DFT results

PBEsol gives monoclinic CrAlB₃ [Cm, No. 8] (under biaxial strain of -3% in the (001) plane, other dimensions fixed) (remark: doubtful) a near-Fermi-level density of states (DOS, window half-width ≈ 0.2 eV) of 0.168 states/eV per atom and a strain energy of 31.31 meV per atom. LDA predicts that FeSb2 [I4/mcm] (remark: not the ground state) has a near-Fermi-level density of states (DOS, window half-width ≈ 0.2 eV) of 1.012 states/eV per atom, a degree of spin polarisation around E_F of -47.65 % and a maximum atom-resolved spin moment of 1.822 μB. Experiment gives Mo0.25W0.75S2 (alloy, P63/mmc) a band gap of 2.27 eV (1 layer, 300 K, scanning tunnelling spectroscopy). revPBE gives hexagonal W₃MoS₈ [P6̄m2, No. 187] a calculated energy gap of 0.85 eV. PET-OMat-S (machine-learned potential) predicts that tetragonal K₂TaNbO₆ [P4/mmm, No. 123] (uniaxial strain ε = +3% along [100]) has a volume of 13.5 A^3/atom. LDA predicts that orthorhombic Ru₃Co₅ [Pmm2, No. 25] (under biaxial strain of +3% in the (010) plane, other dimensions fixed) has a near-Fermi-level density of states (DOS, window half-width ≈ 0.2 eV) of 1.643 states/eV per atom, a strain energy of 44.51 meV per atom and a ⟨σ_∥⟩ (tension positive) of 20.05 GPa. PBE gives body-centered cubic iridium a near-Fermi-level density of states (DOS, window half-width ≈ 0.2 eV) of 1.719 states/eV per atom, a degree of spin polarisation around E_F of -17.20 %, a maximum atom-resolved spin moment of 0.460 μB and a ΔE vs. FCC of 617.2 meV per atom. GW (G0W0@PBE) gives tetragonal ScGaAl₂N₄ [P4̄2m, No. 111] a calculated energy gap of 4.19 eV. PET-MAD-S 1.6 (machine-learned potential) predicts that hexagonal MgZnSe₂ [P6₃mc, No. 186] ((0001) plane strained biaxially by +3.6%) has a volume of 25.7 A^3/atom. PBE+D3(BJ) gives hexagonal InGaS₂ [P6̄m2, No. 187] ((0001) plane strained biaxially by +1.5%) a strain energy of 3.252 meV per atom and a ⟨σ_∥⟩ (tension positive) of 1.517 GPa. PBEsol gives tetragonal TiTaRu₂ [P4/mmm, No. 123] ((001) plane strained biaxially by +1%) a volume of 14.8 A^3/atom. r2SCAN predicts that orthorhombic Pb₃HfTi₂O₉ [Cmmm, No. 65] (pressurized to 8 GPa) (remark: doubtful) has a m_e* of 0.75 m_e. PBEsol gives Al2Ga4P3As3 [P1] (-1% uniaxial strain along [010]) (remark: doubtful: the result may have an error that comes from the set-up or the analysis) a hole effective mass (harmonic mean over directions) of 0.199 m_e.